Simulation summary

LiIr (P-6m2), (11-20) surface, 6.6 Å film; RPBE; N(E) within ~0.2 eV of E_F 0.966 states/eV per atom
ordered Ta0.5Nb0.5Al3 (Cmmm), Zr_Nb, in-plane biaxial strain of -0.75%, (010)-oriented ({001} in the tetragonal setting), 1 of 4 sites doped; r²SCAN; substitution energy E_sub 0.1 eV
ordered CdSe0.5Te0.5(11-20) (P3m1), film thickness 9.1 Å; GGA-PBE; average nearest-neighbor distance ⟨d_NN⟩ 2.685 angstrom; separation of the film's two opposite outermost atomic planes 7.564 angstrom; smallest interatomic separation 2.610 angstrom
In2Mg, (010)-oriented film, ~9 Å thick ({001} of the parent tetragonal lattice), outermost In replaced by Al; GGA-PBEsol; calculated band gap 0.0 eV
BaBiClO2 (Cmcm); r²SCAN; calculated lowest direct bandgap 3.723 eV; vs experiment: band gap 3.71 eV (powder, UV-vis diffuse reflectance)
half-Heusler TiPtSn (F-43m); r2SCANh; calculated band gap 1.5 eV
AlBiV(0001) (P3112), film thickness 4.8 Å; vdW-DF-cx; magnetization M 0.0 μB/atom
rock-salt silver(I) chloride(0 0 1) (Fm-3m), film thickness 8.2 Å; MACE-MPA-0+D3(BJ) (machine-learned potential); specific surface energy 0.4 J m⁻²
rock-salt cadmium(II) oxide; GGA-PBEsol (remark: doubtful); longitudinal sound velocity v_l (polycrystalline) 5.040 km/s; aggregate shear-wave velocity V_S 2.397 km/s; Debye temperature from elastic wave velocities 341.3 K; vs experiment: Debye temperature 415 K (cubic)
Cd2HgS2Se (P3m1), Al_Hg, 1 out of 4; r²SCAN (remark: doubtful); substitution energy E_sub -1.3 eV
BeCd4Se2Te3 (Cm); HSE06@PBE; calculated lowest direct bandgap 1.327 eV
MoPt2 (Immm), (001) surface, 4.1 Å film; GGA-PBEsol; calculated band gap 0.0 eV
LAO (I4/mcm), Pb_Al, 1 out of 8; GGA-PBEsol; M_tot per cell 1 μ_B; maximum site-projected spin moment 0.161 μ_B
Ca4Bi2O (I4/mmm), (100) surface, 7.0 Å film; GGA-PBEsol; workfunction 3.6 eV
HfSrTe6 (Amm2), 2D sheet, 2 layers thick; LDA+SOC; N(E) within ~0.2 eV of E_F 0.367 states/eV per atom
ordered Sn0.5Si0.5O2 (Pmn21); GGA-PBE; formation energy per atom -1.8 eV atom⁻¹
SnSiGeO6 (P1); rigid-ion Morse (force field); Voigt–Reuss–Hill shear modulus 13.02 GPa; Young's modulus (Voigt–Reuss–Hill average) 29.66 GPa; frequency of the highest optical mode at Γ in the computed cell 1004 cm-1; enthalpy of mixing ΔH_mix from the C2 end members SnGe2O6 and SnSi2O6 4.672 meV atom⁻¹; Poisson's ratio (Voigt–Reuss–Hill average) 0.139; longitudinal sound velocity v_l (polycrystalline) 2.945 km/s
Al2GaInP4 (Pm); GGA-PBE; mean atomic volume 22 Å³ per atom
V4Co4SnSi3 (P-43m); GGA-PBE; formation energy per atom -0.4 eV atom⁻¹
AlGa3Ge4Sr4 (P-6m2); GGA-PBEsol (remark: doubtful: the cell and its end members may not have kept one structure); enthalpy of mixing ΔH_mix from the P-6m2 end members SrAlGe and SrGaGe 0.955 meV atom⁻¹
ordered Cd0.5Zn0.5Se(11-20) (P3m1), film thickness 12.4 Å; r²SCAN; specific surface energy 0.3 J m⁻²
digallium tritelluride(0 1 0) (Cc), film thickness 14.2 Å; RPBE (remark: doubtful: it includes the strain energy of another functional's geometry); specific surface energy 0.3 J m⁻²
Fe2Ni3(1 0 0) (C2/m), film thickness 3.6 Å; GGA-PBEsol; N(E) within ~0.2 eV of E_F 1.181 states/eV per atom; spin polarization near the Fermi level -70.87 %; maximum site-projected spin moment 2.852 μ_B
ordered Ge0.25Si0.75 (Cm), P_Si (site 4 of 6), 8.33% P doping; GGA-PBE; cell parameter a 14.43 angstrom; length of lattice vector b 3.908 angstrom; length of lattice vector c 6.778 angstrom; average nearest-neighbor distance at the 4-coordinate dopant site 2.406 angstrom; ΔV_atom/V_atom -0.643 %
Ag2KS4Sb (I-42m), Mn_Ag, 1 out of 8; GGA-PBE (remark: doubtful); substitution energy E_sub -0.3 eV
S2Se2SnTi (Pm), 2D sheet, 4 layers thick; r2SCAN+D3(BJ)-ATM (remark: doubtful); workfunction 6.1 eV
PbZn (Pm-3m), neutral O_i, 32-atom cell, Pb-rich growth conditions; GGA-PBE; formation energy E_f -1.9 eV
Ta2TiC3 (P-3m1), (10-10) surface, 10.8 Å film; GGA-PBE (remark: doubtful: it includes the strain energy of another functional's geometry); specific surface energy 3.7 J m⁻²
CuO3Sn2 (P4/nmm); LDA; calculated band gap 0.0 eV
hafnium germanate(1 0 0) (I-4m2), film thickness 7.7 Å; LDA (remark: doubtful: it includes the strain energy of another functional's geometry); specific surface energy 1.1 J m⁻²
CoMn2Pd(1 1 0) (P4/mmm), film thickness 8.3 Å; r²SCAN; workfunction 4.4 eV
Al2Ni(0 1 0) (P21/m), film thickness 5.6 Å; EAM (force field); specific surface energy 1.4 J m⁻²